Computed values

When the (100) facet of monoclinic CaP$_3$ (calcium triphosphide) (space group C2/m, monoclinic) (7.9 Å film) is calculated with HSE12s, the computed minimum direct band gap is 0.373 eV.
When orthorhombic LaOS (space group Cmce, orthorhombic) is calculated with GGA-PBEsol, the computed minimum direct band gap is 1.925 eV.
We ran GW (G0W0@r2SCAN) on the chalcopyrite Ga$_{0.5}$Al$_{0.5}$As(110) surface (space group I$\bar{4}$2d, tetragonal) (6.0 Å film) and found that its computed minimum direct band gap is 1.588 eV.
When a 2D form of orthorhombic VOF$_3$ (vanadium oxytrifluoride) (space group Cmc2$_1$, orthorhombic) (2 layers) is calculated with HSE06+D3, the computed minimum direct band gap is 5.377 eV.
We ran HSE06+D3 on orthorhombic GaInS$_2$Se (space group Cmc2$_1$, orthorhombic) and found that its computed minimum direct band gap is 2.675 eV.
When monoclinic ordered Hf$_{0.75}$Ti$_{0.25}$S$_{1.25}$Se$_{0.75}$ (space group Cm, monoclinic) is calculated with HSE06+D3(BJ), the computed minimum direct band gap is 1.232 eV and the reciprocal of the direction-averaged inverse hole effective mass is 0.332 m0.
We ran HSE06+D3 on a 2D form of orthorhombic Pd$_2$Se$_3$ (space group Cmcm, orthorhombic) (2 layers) and found that its computed minimum direct band gap is 1.258 eV.
We ran GGA-PBEsol on the orthorhombic ordered InP$_{0.2}$As$_{0.2}$Sb$_{0.6}$(010) surface (space group Imm2, orthorhombic) (8.9 Å film) and found that its computed minimum direct band gap is 0.558 eV.
In the lab, AlN (F-43m) shows a smallest direct gap of 5.93 eV (film, spectroscopic ellipsometry). When the (110) facet of tetragonal AlN (aluminum nitride) (space group P4$_2$/mnm, tetragonal) (9.4 Å film) is calculated with AM05, the computed minimum direct band gap is 2.474 eV.
When the orthorhombic ordered K$_{0.5}$Li$_{0.5}$CuBr$_2$(001) surface (space group I222, orthorhombic) (4.2 Å film) is calculated with vdW-DF3-opt2, the computed minimum direct band gap is 2.559 eV.
We ran HSE06+D3 on a 2D form of monoclinic ordered Sr$_{0.5}$Ca$_{0.5}$I$_2$ (space group P2/m, monoclinic) (2 layers) and found that its computed minimum direct band gap is 5.015 eV and its reciprocal of the direction-averaged inverse hole effective mass is 3.315 m0.
When Ge2Si (space group P-3m1) is calculated with GGA-PBEsol, the computed minimum direct band gap is 0.364 eV.